Simulation summary

## NaIn$_2$GaCl$_4$ (space group P2/m)
GGA-PBEsol results
elastic-constant Debye temperature T$_D$: 163.8 K

## LaRu$_2$Zn$_3$ (space group P6/mmm)
HSE results
density of electronic states g(E) within roughly 0.2 eV on either side of the Fermi level: 0.590 states/eV per atom

## La$_2$IrCuC (space group P4/mmm)
HSE results
density of electronic states g(E) within roughly 0.2 eV on either side of the Fermi level: 0.286 states/eV per atom

## MgCrO$_4$ (space group Cmcm)
r²SCAN results
density: 3.219 g/cm^3
avg. NN distance r$_{NN}$: 1.720 angstrom
lattice parameter a: 5.498 angstrom
unit cell dimension b: 8.318 angstrom
cell length c: 6.330 angstrom
average nearest-neighbor distance at the 4-coordinate Cr site: 1.657 angstrom
experimental value: a = 5.497, b = 8.368, c = 6.147 Å (diffraction, on the paper's own axes)

## K$_2$CaHfS$_4$ (space group P2/m)
sX-LDA results
calculated band gap: 1.64 eV

## Y$_3$Ag$_4$InO$_8$ (space group R-3m)
r²SCAN results
electron effective mass: 0.56 m_0

## In$_4$Al$_2$N$_3$Sb$_3$ (space group P3m1)
r2SCAN+D3(BJ) results
remark: doubtful: it includes the strain energy of another functional's geometry
formation energy per atom: 0.05 eV per atom

## H$_4$SnP$_2$F$_2$ (space group C2/m)
rVV10 results
lowest zone-center optical phonon frequency (negative if imaginary): 42.79 1/cm

## epsilon-FeSi (space group P213)
PBEsol+DMFT results
calculated band gap: 0.00 eV
experimental value: band gap 0.07 eV (cubic B20, single crystal, infrared reflectivity)

## MgLi$_2$SbS$_4$ (space group I-42m)
HSE results
calculated band gap: 0.00 eV

## BeCd$_3$Se$_2$Te$_2$ (space group Pmm2)
BLYP results
remark: doubtful
average ε$_∞$: 8.222
polarization-averaged long-wavelength refractive index: 2.868

## trigonal LiAlSe2 (space group P-3m1), same cell size and shape as LiAlS2
DD-r2SCANH results
calculated direct band gap: 4.077 eV
experimental value: unstrained LiAlSe2 (Pna21): band gap 3.6 eV (powder, optical band gap)

## SrYRu$_2$Ge$_2$ (space group P4mm)
AM05 results
density of electronic states g(E) within roughly 0.2 eV on either side of the Fermi level: 0.712 states/eV per atom

## Cu2ZnHfS4 (space group I-42m)
HSE results
calculated band gap: 2.40 eV

## Rh3Pt6Zn2Cd (space group C2/m)
MACE-MPA-0 (machine-learned potential) results
bulk modulus B$_0$: 216 GPa

## MgZrN2 (space group R-3m)
r²SCAN results
lattice parameter a: 3.212 angstrom
cell length c: 15.37 angstrom
density: 5.207 g/cm^3
avg. NN distance r$_{NN}$: 2.238 angstrom
shortest N nearest-neighbour distance: 2.222 angstrom
d$_{max}$ from N to its first coordination shell: 2.286 angstrom

## Mg$_3$Cd$_2$ZnO$_6$ (space group Amm2)
r2SCAN+rVV10 results
electron effective mass: 0.29 m_0

## CaAlLaGa (space group F-43m)
PET-OMat-S (machine-learned potential) results
formation energy per atom: -0.38 eV per atom

## Hg3Ga3SbAs2Te3 (space group Cm)
r2SCAN+SOC results
remark: doubtful: it includes the strain energy of another functional's geometry
mixing enthalpy with respect to R3m HgGaSbTe and R3m HgGaAsTe: -0.864 meV/atom

## Pb$_2$ZnO$_2$Cl$_2$ (space group C2/m)
LDA results
highest zone-center phonon frequency of the computed cell: 576.8 1/cm

## WOI4 (space group I4/m)
rVV10 results
Voigt–Reuss–Hill shear modulus: 16.17 GPa
VRH Young's modulus: 41.37 GPa
polycrystalline Poisson's ratio ν (Hill average): 0.279

## Sr$_2$Y$_2$AgAuSe$_2$Te$_4$ (space group Amm2)
WC results
remark: doubtful: it includes the strain energy of another functional's geometry
formation energy per atom: -1.30 eV per atom

## TiVC (space group I-42d)
PET-MAD-S 1.6 (machine-learned potential) results
remark: without LO-TO splitting
highest-frequency Γ mode without LO–TO splitting: 692 1/cm

## ordered Mg$_{0.25}$Hg$_{0.75}$S (space group P-43m)
LDA results
V/N: 24.4 Å3/atom